Relaxed structures from a DFT study of interstitial Ti in LiTaO3 (R3c)

They can include metastable forms and reference structures, such as a clean host or a free molecule. Learned potentials proposed many of the starting structures, and made any amorphous part.

A periodic cell (Li16O48Ta16Ti, charge +2), relaxed in r2SCAN with forces of up to 0.23 eV/Å left:
81
Lattice="5.1374 -8.8982 0 -5.1374 -8.8982 0 -5.1374 -2.9661 -9.201" pbc="T T T"
Ta -5.104 -14.795 -8.569
Ta -7.715 -10.336 -8.57
Ta -2.49 -10.329 -8.534
Ta -5.056 -5.911 -8.425
O -4.089 -16.117 -7.561
O -4.396 -13.283 -7.551
O -6.671 -11.675 -7.586
O -4.173 -10.522 -7.599
O -1.87 -8.802 -7.558
O -4.176 -19.435 -7.517
O -6.719 -15.016 -7.538
O -1.607 -14.991 -7.513
O -1.507 -11.647 -7.549
O -7.027 -8.83 -7.547
O -4.106 -7.243 -7.458
O -4.443 -4.364 -7.482
Li -2.477 -13.29 -6.967
Li -5.12 -8.875 -6.966
Li -5.107 -17.746 -6.939
Li -7.658 -13.319 -6.927
Ta -5.115 -11.824 -6.422
Ta -2.553 -16.287 -6.288
Ta 0.054 -11.829 -6.214
Ta -2.472 -7.377 -6.215
O -3.524 -17.624 -5.264
O -0.996 -13.138 -5.258
O -5.688 -10.328 -5.255
O -6.014 -7.594 -5.272
O -3.199 -14.771 -5.24
O -6.057 -13.068 -5.233
O -3.466 -11.935 -5.198
O -0.699 -10.315 -5.191
O -3.423 -8.778 -5.189
O -0.845 -7.591 -5.246
O -3.124 -5.839 -5.249
O -3.462 -3.108 -5.213
Li -7.641 -10.351 -4.664
Li -5.069 -5.868 -4.666
Li -5.134 -14.781 -4.646
Ti -2.518 -10.355 -4.228
Ta -5.182 -8.792 -3.96
Ta -2.538 -13.412 -3.949
Li -5.166 -11.82 -3.881
Ta 0.149 -8.819 -3.911
Ta -2.532 -4.415 -3.92
O 0.971 -13.517 -2.956
O -1.852 -11.847 -2.961
O -4.186 -10.26 -2.995
O -1.57 -9.013 -2.962
O -4.426 -7.342 -2.955
O -1.496 -5.713 -2.96
O -1.779 -2.886 -2.957
O -1.616 -17.954 -2.945
O -1.526 -14.673 -2.95
O -4.21 -13.402 -2.948
O 1.06 -10.185 -2.935
O 0.733 -7.298 -2.939
Li -2.525 -16.285 -2.259
Li 0.078 -11.837 -2.31
Li -2.5 -7.326 -2.331
Li 0.064 -2.945 -1.821
Ta 0.046 -14.802 -1.633
Ta 2.639 -10.36 -1.6
Ta -2.53 -10.349 -1.628
Ta 0.048 -5.873 -1.605
O -0.942 -16.116 -0.65
O -0.593 -13.264 -0.667
O 1.622 -11.687 -0.667
O 2.001 -8.819 -0.655
O -0.969 -7.196 -0.672
O -3.443 -6.078 -0.651
O 1.704 -6.089 -0.665
O -3.55 -11.67 -0.582
O -0.858 -10.549 -0.647
O -3.203 -8.8 -0.645
O -0.583 -4.366 -0.593
O -0.877 -1.676 -0.601
Li 0.062 -8.832 -0.22
Li -2.505 -4.401 -0.056
Li -2.512 -13.314 -0.036
Li -5.109 -8.88 -0.005

A periodic cell (Li16O48Ta16Ti, charge +1, atomic moments summing to 0.9 μB), relaxed in r2SCAN with forces of up to 0.20 eV/Å left:
81
Lattice="5.1374 -8.8982 0 -5.1374 -8.8982 0 -5.1374 -2.9661 -9.201" pbc="T T T"
Li -2.583 -16.322 -9.179
Li -5.151 -11.891 -9.176
Li -2.567 -7.426 -9.174
Ta -7.679 -10.384 -8.502
Ta -2.625 -10.355 -8.504
Ta -5.155 -6.006 -8.504
Ta -5.149 -14.849 -8.353
O -4.233 -19.431 -7.59
O -1.666 -11.756 -7.576
O -4.443 -4.471 -7.573
O -1.644 -15.065 -7.49
O -6.809 -15.033 -7.45
O -4.487 -13.309 -7.454
O -6.722 -11.703 -7.492
O -4.256 -10.595 -7.51
O -7.059 -8.856 -7.508
O -1.954 -8.868 -7.5
O -4.137 -7.295 -7.506
O -4.154 -16.189 -7.449
Li -2.589 -13.396 -6.89
Li -5.142 -8.909 -6.855
Li -0.04 -8.897 -6.882
Li -2.563 -4.453 -6.876
Ta -0.028 -11.887 -6.476
Ta -2.556 -16.369 -6.167
Ta -5.135 -11.846 -6.165
Ta -2.614 -7.426 -6.157
O -3.558 -17.68 -5.178
O -3.233 -14.811 -5.212
O -6.146 -13.19 -5.204
O -1.003 -13.227 -5.199
O -3.499 -12.062 -5.178
O -5.784 -10.335 -5.189
O -0.691 -10.337 -5.249
O -3.597 -8.747 -5.184
O -6.066 -7.645 -5.182
O -0.946 -7.623 -5.202
O -3.247 -5.896 -5.179
O -3.506 -3.172 -5.227
Li -7.649 -10.378 -4.572
Li -2.636 -10.351 -4.59
Li -5.155 -5.995 -4.584
Li -0.027 -5.944 -4.595
Ti -0.003 -11.829 -4.034
Ta -2.617 -13.427 -3.917
Ta -0.041 -8.888 -3.925
Ta -2.539 -4.438 -3.909
Ta -5.147 -8.914 -3.845
O -1.665 -18.03 -2.891
O -1.595 -14.683 -2.893
O -4.234 -13.555 -2.911
O 0.814 -13.449 -2.926
O -1.774 -11.864 -2.923
O 0.939 -10.371 -2.901
O -4.121 -10.243 -2.904
O -1.653 -9.137 -2.905
O -4.51 -7.365 -2.899
O 0.64 -7.388 -2.894
O -1.59 -5.777 -2.894
O -1.94 -2.926 -2.899
Li -2.586 -7.43 -2.276
Li 2.555 -7.436 -2.257
Li -0.01 -2.969 -2.261
Li 0.015 -11.884 -1.71
Ta -0.016 -14.83 -1.566
Ta -2.558 -10.406 -1.566
Ta 2.55 -10.4 -1.551
Ta -0.02 -5.967 -1.611
O -1.033 -16.146 -0.622
O -3.573 -11.748 -0.648
O -3.2 -8.881 -0.618
O 1.882 -8.848 -0.648
O -1.011 -7.286 -0.614
O -3.487 -6.142 -0.645
O 1.633 -6.133 -0.612
O -0.661 -4.432 -0.609
O -0.942 -1.725 -0.612
O -0.629 -13.31 -0.544
O 1.545 -11.701 -0.536
O -0.936 -10.628 -0.548
Li -5.146 -8.91 -0.192

A periodic cell (Li16O48Ta16Ti), relaxed in DD-RSH-CAM:
81
Lattice="5.1374 -8.8982 0 -5.1374 -8.8982 0 -5.1374 -2.9661 -9.201" pbc="T T T"
Ta -7.713 -10.288 -8.582
Ta -5.093 -14.828 -8.528
Ta -2.491 -10.33 -8.55
Ta -5.091 -5.945 -8.456
O -4.439 -13.293 -7.55
O -6.687 -11.65 -7.593
O -1.533 -11.642 -7.554
O -4.171 -10.538 -7.615
O -4.162 -19.464 -7.546
O -4.083 -16.102 -7.527
O -6.707 -15.034 -7.527
O -1.589 -15.011 -7.513
O -7.045 -8.824 -7.54
O -1.909 -8.822 -7.539
O -4.09 -7.211 -7.472
O -4.472 -4.373 -7.532
Li -7.68 -13.316 -6.975
Li -2.517 -13.345 -6.953
Li -5.141 -8.852 -6.989
Li -5.09 -17.793 -6.916
Ta -5.124 -11.808 -6.435
Ta 0.054 -11.851 -6.259
Ta -2.555 -16.29 -6.212
Ta -2.491 -7.392 -6.199
O -0.979 -13.135 -5.261
O -3.566 -12.024 -5.27
O -0.592 -10.304 -5.316
O -5.994 -7.627 -5.253
O -3.48 -17.59 -5.221
O -3.148 -14.798 -5.224
O -6.087 -13.041 -5.234
O -5.681 -10.334 -5.241
O -3.451 -8.726 -5.189
O -0.879 -7.612 -5.237
O -3.114 -5.854 -5.242
O -3.487 -3.153 -5.237
Li -7.668 -10.361 -4.691
Li -5.119 -5.872 -4.665
Li -5.074 -14.798 -4.638
Ti -2.415 -10.417 -4.295
Ta -2.541 -13.277 -3.971
Li -5.155 -11.836 -3.914
Ta 0.072 -8.9 -3.927
Ta -5.141 -8.835 -3.946
Ta -2.526 -4.413 -3.93
O -4.13 -10.262 -2.996
O -1.817 -2.876 -2.972
O -1.579 -17.974 -2.939
O -1.46 -14.614 -2.917
O 1.013 -13.524 -2.934
O -4.21 -13.385 -2.944
O 1.06 -10.193 -2.926
O -4.454 -7.365 -2.936
O 0.657 -7.268 -2.903
O -1.508 -5.676 -2.948
O -1.849 -11.771 -2.812
O -1.621 -9.034 -2.83
Li -2.558 -16.248 -2.394
Li 0.08 -11.846 -2.273
Li -2.502 -7.341 -2.311
Li 0.114 -2.934 -1.845
Ta 0.002 -14.803 -1.671
Ta 0.085 -5.892 -1.664
Ta 2.628 -10.358 -1.613
Ta -2.484 -10.319 -1.564
O 2.017 -8.819 -0.669
O -0.97 -7.139 -0.65
O -3.459 -6.101 -0.655
O 1.7 -6.094 -0.654
O -0.947 -16.092 -0.622
O -0.55 -13.265 -0.636
O -3.552 -11.626 -0.571
O 1.615 -11.647 -0.649
O -0.871 -10.545 -0.573
O -3.188 -8.796 -0.61
O -0.547 -4.343 -0.607
O -0.898 -1.687 -0.622
Li 0.05 -8.806 -0.269
Li -2.519 -13.291 -0.077
Li -5.077 -8.891 -0.023
Li -2.487 -4.412 -0.047
